First-principles data

At the MACE-MPA-0 (machine-learned potential) level, HfWSi4 (space group F222, #22) (remark: without LO-TO splitting) shows a top zone-centre optical mode of 343 cm⁻¹.

According to DFT-PBE, Cs4RhCuC4 (space group P-3m1, #164) has a V/N of 29 Å3/atom.

Experimentally, ZrN (Fm-3m) has a volume of 11.99 Å³/atom (diffraction). According to revPBE, rock-salt ZrN (space group Fm-3m) has a V/N of 12 Å3/atom.

According to DFT-PBEsol, lutetium chromite (LuCrO3) (space group Pnma, #62) (at 6 GPa) (remark: not the ground state) has a relative volume variation of -2.638 %.